Formula & Symmetry & Case & Theory & Remark & Atomic volume [Å³/atom] & experiment \\
\hline
WHfN₂ & #12 & - & DFT (PBEsol) & - & 11 & - \\
TiYAl2O6 & Imm2 & - & DFT (PBE) & - & 10 & - \\
InGaAlSb3 & P1 & Cm order with 71% unlike pairs & DFT (PBEsol) & - & 31 & - \\
ordered Cd₀.₁₂₅Zn₀.₈₇₅Te & #160 & +2% biaxial strain in the (0001) plane & DFT (PBE) & - & 31 & - \\
TiYO₃ & #221 & - & DFT (r2SCAN) & - & 11 & TiYO3 (Pnma): volume = 11.47 Å³/atom (127 K, diffraction) \\
Hf2ZrTiO8 & Pmm2 & at 1.5 GPa & DFT-LDA & - & 10 & - \\
Ag₂SeBr₆ & #225 & - & DFT (PBEsol) & - & 27 & - \\
Cu₄SiCS₆ & #5 & - & DFT (PBEsol) & - & 17 & - \\
Sn₃Eu₃Sr₁₁As₁₂ & #146 & - & PBE+U & - & 30 & - \\
Al₂NiTa & #119 & - & EAM (force field) & doubtful: it relaxed to a cell whose proportions differ from the given one's by over 8% & 15 & - \\
CuPt-ordered In₀.₅Ga₀.₅P & - & -1% biaxial strain in the (0001) plane & GFN1-xTB (tight binding) & - & 24 & - \\
ε-ZrH2 & I4/mmm & - & DFT (r2SCAN) & - & 9 & volume = 9.09 Å³/atom (diffraction) \\
TiPO₄ (titanium(III) orthophosphate) & #63 & - & DFT (r2SCAN) & - & 11 & volume = 11.09 Å³/atom (diffraction) \\
BaSnP2O8 & C2/m & +2.4% uniaxial strain along [001] & SevenNet-0+D3(BJ) (machine-learned potential) & - & 15 & unstrained BaSnP2O8 (C2/m): volume = 14.13 Å³/atom (293 K, diffraction) \\
MgGeO₃ (magnesium metagermanate) & #99 & at 1 GPa & PET-OMat-S+D3(BJ) (machine-learned potential) & - & 11 & MgGeO3 (C2/c) at ambient pressure: volume = 10.88 Å³/atom (293 K, diffraction) \\
orthorhombic silicon(IV) selenide & - & -0.5% biaxial strain in the (100) plane & DFT-LDA & - & 26 & unstrained SiSe2 (Ibam): volume = 28.28 Å³/atom (diffraction) \\